Y2Se3 (yttrium(III) selenide) [P-3m1]; HSE06 hybrid DFT; calculated smallest direct gap 2.296 eV; elastic constant C11 80.52 GPa; elastic constant C12 50.65 GPa; elastic constant C13 59.39 GPa; elastic constant C33 38.89 GPa; elastic constant C44 36.33 GPa
Sn3Br4I2 [P-3m1], -2% isotropic strain within the (0001) plane; ωB97X; calculated smallest direct gap 6.450 eV
Zn2CdSe2Te [P3m1], in the unit cell of MgZn2Se2Te; HSE06 hybrid DFT; calculated smallest direct gap 0.810 eV; hole mass (harmonic mean over directions) 0.344 m_e
Ta3NbO10 [Cm], at 4 GPa; GW (G0W0@PBEsol); calculated smallest direct gap 3.279 eV
Ge4RuP4 [P1], -1.5% [100] uniaxial strain; B3LYP; calculated smallest direct gap 2.551 eV
chalcopyrite ZnGeAs2 [I-42d]; DFT (PBEsol); calculated smallest direct gap 0.149 eV [lab value: band gap = 1.15 eV (chalcopyrite, at Γ)]
Y3Al5O12 [Ia-3d], on the lattice of Y3Fe5O12; DFT (PBEsol); calculated smallest direct gap 4.484 eV [lab value: unstrained Y3Al5O12 (garnet, Ia-3d): optical gap = 6.2 eV (approximate, ultraviolet absorption)]
Bi2SO5 [P1], pressurized to 7.5 GPa; r2SCAN meta-GGA; calculated smallest direct gap 3.244 eV
Sr3SiO [Pnma], +2.25% shear strain between [100] and [010]; r²SCANh; calculated smallest direct gap 0.976 eV [lab value: Sr3SiO (Pnma): optical gap = 0.84 eV (from a Tauc plot for a direct gap, at room temperature, by diffuse reflectance, on a pressed powder)]
Pb8S5SeTe2 [P2/m]; HSE06 hybrid DFT; calculated smallest direct gap 0.685 eV
magnesium silver aluminum telluride Mg2AgAlTe4 [I-42m], -1% isotropic strain within the (100) plane; evGW@r²SCAN; calculated smallest direct gap 3.310 eV
anti-CdCl2-type caesium oxide [R-3m]; SCAN; calculated smallest direct gap 1.833 eV [lab value: smallest direct gap = 2.2 eV (powder, 4.2 K, optical absorption)]
Cu3BrI2 [Imm2]; HSE06 hybrid DFT; calculated smallest direct gap 2.546 eV
NaCaLaBr6 [P3]; GW (G0W0@HSE06); calculated smallest direct gap 6.519 eV
C5H5BrClN [Pca21], at 1.5 GPa; HISS; calculated smallest direct gap 4.517 eV
Ag2GeS3 [Cmc2_1]; evGW0@r²SCAN; calculated smallest direct gap 1.951 eV [lab value: smallest direct gap = 2.13 eV (powder, UV-vis diffuse reflectance)]
Ti2PbGeO6 [Fm-3m], pressurized to 8 GPa; B3PW91; calculated smallest direct gap 3.471 eV
zinc hafnium oxide ZnHfO3 [R-3c]; PBE0; calculated smallest direct gap 6.005 eV
InGa3AsBi3 [Amm2]; MN15 (remark: doubtful: the k-mesh, or the interpolation on it, may be too coarse); calculated smallest direct gap 0.915 eV
PbPtO4 [I41md]; r2SCAN meta-GGA; calculated smallest direct gap 0.665 eV
CdSnBr6 [R-3]; LAK; calculated smallest direct gap 1.647 eV
barium magnesium copper arsenide Ba3Mg2Cu2As4 [P-3m1], in the unit cell of Ba3Mg2Cu2Sb4; PBE0; calculated smallest direct gap 1.260 eV
barium strontium lead telluride BaSrPb2Te4 [P2/m]; HSE06 hybrid DFT; calculated smallest direct gap 2.149 eV
sodium niobium sulfide NaNbS2 [P-6m2]; MS2; calculated smallest direct gap 1.465 eV